We ran HSE06 on VAu [Pmma] (constrained to the VPt lattice) and found that its theoretical electronic band gap is 0.00 eV. We ran r2SCAN on Ga4Al3PAs6 [R3m] (uniaxial strain ∥ [0001]: +1.5%) and found that its theoretical electronic band gap is 1.33 eV. We ran LAK on ScInAl2N4 [C2/m] (under 6 GPa pressure) and found that its theoretical electronic band gap is 2.62 eV. When LiSn2I5 [C2] is calculated with GW (G₀W₀@r2SCAN), the theoretical electronic band gap is 1.84 eV. We ran HSE06 on In2BNAs2 [P3m1] and found that its theoretical electronic band gap is 0.00 eV. When Eu2CuZn [R3m] is calculated with HSE06+D3(BJ), the theoretical electronic band gap is 0.00 eV. We ran WC on B3PAsSb [P3m1] and found that its theoretical electronic band gap is 0.43 eV. When RhIr2 [I4/mmm] is calculated with PBEsol+SOC, the theoretical electronic band gap is 0.00 eV. When NbTiN2 [Pmc21] is calculated with LDA, the theoretical electronic band gap is 0.00 eV. We ran PBEsol+SOC on MnNiO2 [Cmmm] (under 12 GPa pressure) and found that its theoretical electronic band gap is 0.00 eV. We ran HSE06 on ScGa3Al4N8 [P3m1] and found that its theoretical electronic band gap is 3.97 eV. We ran M06-HF on Mg4CdZnO6 [P-3m1] (uniaxial strain ∥ [0001]: -1.6%) and found that its theoretical electronic band gap is 11.79 eV. When Hf4N [Cmmm] (on the lattice of Ti4N) is calculated with HSE12s, the theoretical electronic band gap is 0.00 eV. We ran r2SCAN on NaF2 [C2/m] and found that its theoretical electronic band gap is 1.62 eV. We ran HSE06 on ScMo2Si2 [P4/mbm] (constrained to the ScNb2Si2 lattice) and found that its theoretical electronic band gap is 0.00 eV. We ran HSE06+D3(BJ) on sulfur(IV) oxide [Aea2] and found that its theoretical electronic band gap is 4.33 eV. When GaAl5P5As [Cm] is calculated with HSE06, the theoretical electronic band gap is 2.16 eV. When HfTaNi4Si4 [Cmmm] is calculated with PBEsol, the theoretical electronic band gap is 0.00 eV. We ran PBEsol on HgBe2SSe2 [P3m1] and found that its theoretical electronic band gap is 0.53 eV. When CuInGeS4 [I-4] (constrained to the CuInSiS4 lattice) is calculated with HSE06, the theoretical electronic band gap is 2.57 eV. When unstrained CdS (P63mc) is measured, the band gap is 2.58 eV (at 1.3 K). We ran r2SCAN on wurtzite CdS [P63mc] (+2% uniaxial strain along [0001]) and found that its theoretical electronic band gap is 1.56 eV. As measured, GaSb (F-43m) has a band gap of 0.72 eV (sphalerite). We ran B3LYP on zinc-blende gallium(III) antimonide and found that its theoretical electronic band gap is 0.97 eV. When VTiSiC3 [P3m1] (shear strain of +1.2% between the [11-20] and [1-100] directions) is calculated with HSE06, the theoretical electronic band gap is 0.00 eV. When Pb3Bi2Se6 [R-3m] is calculated with mTASK, the theoretical electronic band gap is 1.36 eV. We ran LDA (VWN) on Hg2Ga2S3Te [P3m1] (under 1 GPa pressure) and found that its theoretical electronic band gap is 0.00 eV. We ran HSE06 on CsRbLa2O4 [P-6m2] ((0001) biaxial strain, ε = +1.5%) and found that its theoretical electronic band gap is 4.47 eV. We ran HSE12s on Sc2Au3In2 [R-3m] (on the lattice of Sc2Rh3In2) and found that its theoretical electronic band gap is 0.00 eV. When BeHg2ZnTe4 [R3m] ((10-10) biaxial strain, ε = +2.4%) is calculated with r2SCAN, the theoretical electronic band gap is 0.17 eV. When RbK5P2 [P3m1] (+1.5% (0001) biaxial strain, out-of-plane dimension fixed) is calculated with AK13, the theoretical electronic band gap is 3.61 eV. Measurements on CuGaS2 (I-42d) find a band gap of 2.5 eV (chalcopyrite, 298 K, direct). When chalcopyrite copper gallium disulfide is calculated with HSE06, the theoretical electronic band gap is 2.18 eV. We ran HISS on HfTiOS [P-3m1] and found that its theoretical electronic band gap is 0.00 eV. When Ag4Cl3Br [I-42m] is calculated with GFN1-xTB (tight binding), the theoretical electronic band gap is 2.64 eV.